At the N12 level, Al substituting for Cd (site 3 of 3) in PbCdS2 (P1) (1 in 6) shows a theoretical largest E_g near the Fermi energy of 1.060 eV and a theoretical HOMO-LUMO gap of 0.000 eV.

According to rVV10, a Br substitutional on I (Br_{I}) (site 2 of 3) in Ta₃TeI₇ (P6₃mc, no. 186) (1 in 28) has a theoretical largest E_g near the Fermi energy of 0.481 eV and a theoretical HOMO-LUMO gap of 0.481 eV.

At the evGW0@r²SCAN level, a Se substitutional on Cl (Se_{Cl}) in KAgRuCl₆ (P312, no. 149) (16.7% Se) (remark: doubtful) shows a theoretical largest E_g near the Fermi energy of 1.327 eV and a theoretical HOMO-LUMO gap of 1.327 eV.

At the HSE level, HgZnSSe (Cm, no. 8) shows a theoretical largest E_g near the Fermi energy of 0.662 eV and a theoretical HOMO-LUMO gap of 0.662 eV.

At the HSE06+D3(BJ) level, a Ca substitutional on Sn (Ca_{Sn}) in 1T-tin diselenide (1 in 9) shows a theoretical largest E_g near the Fermi energy of 0.732 eV and a theoretical HOMO-LUMO gap of 0.000 eV. In the lab, undoped SnSe2 (CdI2 type, P-3m1) shows a band gap of 1.03 eV (single crystal, 77 K, indirect, forbidden transitions, phonon energy ignored, optical absorption edge).

At the HISS level, anatase TiO2 (I41/amd) shows a theoretical largest E_g near the Fermi energy of 4.534 eV and a theoretical HOMO-LUMO gap of 4.534 eV. Experiment gives it a band gap of 3.2 eV (anatase).

According to HSE, a Se substitutional on P (Se_{P}) in CdGePAs (Cc, no. 9) (1 in 8) has a theoretical largest E_g near the Fermi energy of 0.737 eV and a theoretical HOMO-LUMO gap of 0.000 eV.

At the HSE level, Ga₂Al₅P₄Sb₃ (R3m, no. 160) shows a theoretical largest E_g near the Fermi energy of 0.638 eV and a theoretical HOMO-LUMO gap of 0.638 eV.

At the HSE level, a two-dimensional structure of HfNAt shows a theoretical largest E_g near the Fermi energy of 2.051 eV and a theoretical HOMO-LUMO gap of 2.051 eV.

At the HSE level, a neutral Ca self-interstitial (Caᵢ) in Ca₂VMnO₇ (Cm, no. 8) (33-atom cell) shows a theoretical largest E_g near the Fermi energy of 2.823 eV, a theoretical HOMO-LUMO gap of 2.823 eV, a M_tot per cell of 8 Bohr magnetons and a largest atomic spin magnetic moment of 2.470 Bohr magnetons.

At the HSE level, a N substitutional on P (N_{P}) in Ga₄Al₂PAs₅ (R3, no. 146) (1 in 4) shows a theoretical largest E_g near the Fermi energy of 1.226 eV and a theoretical HOMO-LUMO gap of 1.226 eV.

According to HISS, a Pb substitutional on In (Pb_{In}) in HInO₂ (P2₁3, no. 198) (1 in 8) (remark: doubtful) has a theoretical largest E_g near the Fermi energy of 1.840 eV. In experiments on HInO2 (Pmn21), the optical gap is 3.7 eV (at an unstated temperature, by diffuse reflectance, on a powder).